Simulation summary

WMoC [P3m1], -4.5% uniaxial strain along [1-100], other dimensions held | GGA-PBEsol | average distance from each atom to its closest neighbor: 2.060 Å | shortest Mo–neighbor distance in the first coordination shell: 2.057 Å | distance from molybdenum to the furthest atom in its first coordination sphere: 2.089 Å
zinc blende aluminum arsenide [No. 216], ε_biax = -3% in the (001) plane | LDA (VWN) | calculated smallest direct gap: 1.910 eV; vs lab value: unstrained AlAs (zincblende, F-43m): smallest direct gap = 3.02 eV (300 K, earlier measurement quoted from literature)
ScInN2 [C2/m] | GGA-PBEsol | formation energy per atom: -0.9 eV per atom
BiSbTe3, sheet, +1% biaxial strain in its plane | HSE06@PBE | calculated E_g: 1.1 eV
trirutile cobalt tantalate, antiferromagnetic order between adjacent (001) planes | GGA-PBEsol | maximum local spin moment: 2.541 Bohr magnetons | E − E(FM start): 7.84 meV per Co atom
cubic aluminum phosphide, ε_biax = -0.8% in the (111) plane | HSE | calculated E_g: 2.3 eV; vs lab value: unstrained AlP (F-43m): band gap = 2.5 eV (0 K)
Si2GeN4 [P21/m], +2% uniaxial strain along [100] | GGA-PBE | electron band mass: 0.52 m_e
orthorhombic HfZr2N3 [No. 71], ε_biax = +2% in the (100) plane | PET-OMat-S (machine-learned potential) | average volume per atom: 12 A^3/atom
orthorhombic TiTaSi4 [No. 22], at 16 gigapascals | GGA-PBE | average volume per atom: 13 A^3/atom
HfSnO4 [P2/c] | MACE-MPA-0 (machine-learned potential) | average volume per atom: 12 A^3/atom
hexagonal Lu2Si3O9 [No. 193] | GGA-PBE (remark: doubtful) | directional harmonic mean hole mass ⟨1/m_h*⟩⁻¹: 3.342 m_e
monoclinic titanium orthosilicate [No. 3] | GGA-PBE | a-axis lattice constant: 5.925 Å | lattice parameter b: 5.411 Å | c: 9.384 Å | theoretical density: 2.317 g/cm^3 | average distance from each atom to its closest neighbor: 1.683 Å | conventional unit cell angle β: 90.14 deg
rutile (titanium dioxide) | HSE03 | calculated smallest direct gap: 3.043 eV; vs lab value: smallest direct gap = 3.2 eV (rutile)
1T-platinum diselenide [No. 164], at 2 gigapascals | LDA | calculated E_g: 0.0 eV; vs lab value: PtSe2 (1T, P-3m1): band gap = 0.62 eV (film, bilayer, scanning tunneling spectroscopy)
orthorhombic Tl2Cu2SnS4 [No. 72] | LDA (remark: doubtful: it includes the strain energy of another functional's geometry) | formation energy per atom: -0.4 eV per atom
In2ZrN2S2 [P-6m2], at 2 GPa | SevenNet-l3i5 (machine-learned potential) | average volume per atom: 18 A^3/atom
L12 FePt3 [No. 221] | GGA-PBEsol (remark: not the ground state) | a-axis lattice constant: 3.855 Å | theoretical density: 18.58 g/cm^3 | average distance from each atom to its closest neighbor: 2.726 Å; vs lab value: a = 3.87 Å (L1_2), density = 18.42 g/cm³ (isoferroplatinum, calculated from X-ray cell)
rhombohedral AgLi3Se2 [No. 166] | r²SCAN | theoretical density: 4.528 g/cm^3 | average distance from each atom to its closest neighbor: 2.525 Å | a-axis lattice constant: 4.169 Å | average distance from the Li site to the atoms in its nearest-neighbour shell: 2.663 Å
monoclinic Sn3GeSi2N8 [No. 6], [010] axis strained by +1.5%, remaining dimensions unchanged | optB88-vdW (remark: doubtful) | directional harmonic mean hole mass ⟨1/m_h*⟩⁻¹: 1.732 m_e
orthorhombic MgZn2S2Se [No. 44] | PET-MAD-S 1.6 (machine-learned potential) (remark: without LO-TO splitting) | highest phonon wavenumber at q = 0 (without LO–TO splitting): 348 cm⁻¹
cubic potassium aluminate | HSE | calculated E_g: 4.5 eV
Te2MoO9 [P4/mmm] | PET-OMat-S (machine-learned potential) | lowest q = 0 optical phonon frequency ν_opt (minus sign if imaginary): -326.8 cm⁻¹
tetragonal Fe2Pt3Mn3 [No. 99] | GGA-PBEsol (remark: doubtful) | theoretical density: 14.22 g/cm^3 | average distance from each atom to its closest neighbor: 2.530 Å | a-axis lattice constant: 3.691 Å | c: 7.385 Å | average distance from the Mn site to its 12 nearest neighbors: 2.559 Å
face-centered cubic silver | GGA-PBEsol | average volume per atom: 17 A^3/atom; vs lab value: volume = 16.87 Å³/atom (diffraction)